Simulation summary

Crystal	Symmetry	System	Theory	Remark	Result	measured
trigonal AlB7N8	P3m1	biaxially strained by -1% in the (0001) plane	DFT (PBEsol)	without LO-TO splitting	highest Γ-point phonon frequency 1263 cm^-1	-
wurtzite BP	P63mc	-	r2SCAN+D3(BJ)	doubtful	static dielectric constant ε_0 9	BP (zincblende, F-43m): static permittivity 11 (300 K)
GaN	P42/mnm	-	r2SCAN meta-GGA	-	C33 393.7 GPa; C44 90.78 GPa; Poisson's ratio (Voigt–Reuss–Hill average) 0.293; estimated Vickers hardness (empirical correlation) 13.44 GPa; polycrystalline P-wave velocity 7.226 km s⁻¹; transverse elastic wave velocity in the polycrystal 3.912 km s⁻¹	GaN (P63mc): Poisson's ratio 0.18 (single crystal, 298 K), transverse speed of sound 4.444 km/s (single crystal, average of measured single-crystal elastic constants); GaN (phase not stated): Vickers hardness 10.8 GPa (single crystal, 298 K, 0.5 N load); GaN (wurtzite, P63mc): longitudinal speed of sound 8 km/s
rhombohedral HfSeH2	R3m	-	vdW-DF3-opt1	-	min. optical phonon freq. at Γ (imag. as negative) 169.3 cm^-1	-